Computed values

Compound	Space group	System	Functional	Mean atomic volume [A^3/atom]	observed
NaNCO	R3m	at 2.5 GPa	r2SCAN meta-GGA	12.8	NaNCO (R3m) at ambient pressure: volume 13.93 Å³/atom (diffraction)
tetragonal Ta4Nb3V	P4/mmm, #123	-	DFT (PBEsol)	17.0	-
rhombohedral ordered Sn0.6Ge0.4	R3m, #160	-	PET-OMAD-S (machine-learned potential)	29.8	-
orthorhombic BaSrCa2I8	Immm, #71	-	optB88-vdW	47.3	-
monoclinic ordered Cd0.25Hg0.75O	Pm, #6	(010) in-plane biaxial strain of +2%	PET-MAD-S 1.6+D3(BJ) (machine-learned potential)	15.4	-
tetragonal SrAuO2	P4/mmm, #123	-	PET-OMAD-S (machine-learned potential)	14.8	-
tetragonal LaY2Cd	P4/mmm, #123	-	r2SCAN meta-GGA	31.0	-
orthorhombic Ga2O3	Pbcn, #60	(100) in-plane biaxial strain of +2%	DFT (PBEsol)	9.6	unstrained Ga2O3 (C2/m): volume 10.44 Å³/atom (273 K, diffraction)
trigonal InGa3P3Sb	P3m1, #156	3 GPa	PET-OMat-S (machine-learned potential)	23.4	-
InAl3P3N	P3m1	-	rVV10	19.5	-
cubic CsLuRuH6	F-43m, #216	-	PET-OMAD-S (machine-learned potential)	11.9	-
trigonal In2GaAsSb2	P3m1, #156	(0001) in-plane biaxial strain of -1.5%	DFT (PBEsol)	29.8	-
half-Heusler NbIrGe	-	-	HSE06 hybrid DFT	17.7	NbIrGe (Pnma): volume 15.52 Å³/atom (diffraction)
orthorhombic Mn2FeNi	Pmm2, #25	4 GPa	DFT (PBEsol)	10.0	-
trigonal Bi3Sb2Se	P-3m1, #164	-	BEEF-vdW	32.4	-
orthorhombic Co2Sn3Pb	Fmm2, #42	-	DFT-LDA	17.8	-